Q: What does DFT-r2SCAN give for RbK2P [Fm-3m]?
A: The mean atomic volume is 31.9 Å³ per atom.

Task: estimate the r2SCAN+SOC result for Au2AgCuIn2 [P-4m2].
Answer: E_f -0.08 eV atom⁻¹

Task: estimate the DFT-PBEsol result for BeBiO3 [R3, No. 146] (remark: doubtful).
Answer: ε_s 18.1

Task: estimate the DFT-PBEsol result for ordered NaLi2As0.5Sb0.5 [Pmm2, No. 25].
Answer: ρ_calc 2.769 g/cc, average nearest-neighbor distance ⟨d_NN⟩ 2.733 Å, length of lattice vector a 4.582 Å, cell parameter along the b axis 6.131 Å, length of lattice vector c 5.773 Å and average of the 12 shortest interatomic distances from the Na site 3.204 Å

Q: What does DFT-r2SCAN give for CrHf2Mn3 [R-3m, No. 166] (uniaxially strained by +0.75% along [1-100]) (remark: doubtful)?
A: The magnetization M is 0.59 Bohr magnetons per atom.

Task: estimate the GFN1-xTB (tight binding) result for zinc-blende AlAs [F-43m] (-0.5% biaxial strain in the (111) plane).
Answer: mean atomic volume 21.6 Å³ per atom
Measurements on unstrained AlAs (F-43m) find a volume of 22.67 Å³/atom (diffraction).

Q: What does DFT-r2SCAN give for ordered K2S0.5Te0.5 [R-3m, No. 166]?
A: The mean atomic volume is 39.6 Å³ per atom.

Task: estimate the DSH result for hexagonal perovskite BaNiO3.
Answer: calculated band gap E_g 4.33 eV

Q: What does GAM give for Co8PtRh [P4/m, No. 83]?
A: The magnetization M is 1.62 Bohr magnetons per atom.

Q: What does DFT-r2SCAN give for AuKS2 [P4/mbm, No. 127]?
A: The directionally averaged hole effective mass (harmonic mean) is 2.184 m_e and the frequency of the highest optical mode at Γ in the computed cell is 330.6 cm^-1.

Q: What does DFT-PBEsol give for ScTaO4 [Pnc2]?
A: The K_0 is 181 GPa.

Q: What does PBEsol+DMFT give for PtRh [P4/nmm, No. 129]?
A: The largest paramagnetic-state d-shell local moment at long times is 0.190 μ_B, the largest unscreened (instantaneous) d-shell local moment is 1.310 μ_B and the quasiparticle mass renormalisation is 1.161.

Task: estimate the HSEsol result for Cs2F6NaZn [Fm-3m, No. 225] (under an applied pressure of 16 GPa).
Answer: lowest optical phonon frequency at Γ (imaginary shown as negative) -553.6 cm^-1

Task: estimate the BLYP result for HfO2 [C2/m, No. 12].
Answer: mean electronic dielectric constant ε_∞ 3.882 and directionally averaged long-wavelength refractive index 1.970
As measured, HfO2 (phase not stated) has an electronic permittivity of 4 (from refractive index squared) and a refractive index of 2.122 (at 589 nm).

Q: What does DFT-HSE06 give for In2Te [C2/m, No. 12]?
A: The calculated band gap E_g is 0.00 eV.

Q: What does DFT-PBEsol give for ordered AlP0.5As0.25Sb0.25 [R3m, No. 160] (+1.5% isotropic strain within the (0001) plane)?
A: The strain-induced change in total energy is 4.851 meV per atom and the average in-plane normal stress (+ tensile, − compressive) is 2.217 GPa.